Calculated properties

compound  symmetry  case  functional  remark  result  experiment
MgHgAs₂O₇  C2, monoclinic  -  MACE-MPA-0 (machine-learned potential)  doubtful: it relaxed to a cell whose proportions differ from the given one's by over 8%; without LO-TO splitting  highest Γ-point phonon frequency 846 1/cm  -
Na₄TiP₂O₉  Cmme, orthorhombic  -  PBE0+D3(BJ)-ATM  doubtful: the step to a band edge, which was taken from another method's bands, may not hold here  calculated band gap Eg 5.31 eV  -
MgCuSn  F-43m, cubic  -  GGA-PBEsol  -  electronic DOS in a window of about ±0.2 eV centered on the Fermi energy 0.340 states/eV per atom; ⟨vF⟩ 9.979 10⁵ m/s; direction-averaged Drude plasma frequency 7.039 eV; direction-averaged ρλ 10.71 10⁻¹⁶ Ω m²  -
GaAl₂B₂As₅  Imm2, orthorhombic  uniaxial [100] strain of -1%  mBJ  -  calculated minimum vertical band gap 1.081 eV  -
AlGaAs₂  F-43m, cubic  -  MACE-MPA-0 (machine-learned potential)  -  formation energy per atom -0.42 eV/atom  -
TaSiCSn  Pmm2, orthorhombic  external pressure of 10 GPa  GGA-PBE  -  cell volume per atom 15.9 A^3/atom  -
alpha-calcium fluoride  -  -  GW (G₀W₀@PBE)  -  calculated band gap Eg 10.69 eV  band gap = 12.2 eV
La₂Mn₇As₄  Pmn2₁, orthorhombic  -  GGA-PBE  -  largest on-site spin moment 2.940 μB  -
MgCdHF3  Cmcm  -  GGA-PBEsol  -  cell volume per atom 12.5 A^3/atom  -
monoclinic indium germanate  -  external pressure of 15 GPa  GGA-PBEsol  -  cell volume per atom 11.7 A^3/atom  In2Ge2O7 (C2/m) at ambient pressure: volume = 12.54 Å³/atom (diffraction)
vacancy-ordered double perovskite cesium hexachlorotellurate  -  -  HSE06  -  calculated minimum vertical band gap 3.744 eV  -
Pd₇Ga₃  C2/m, monoclinic  (001) plane strained biaxially by -2%  r²SCAN  -  maximum distance from Ga to its first-shell neighbors 3.044 Å; strain perpendicular to the (001) plane 2.627 %  -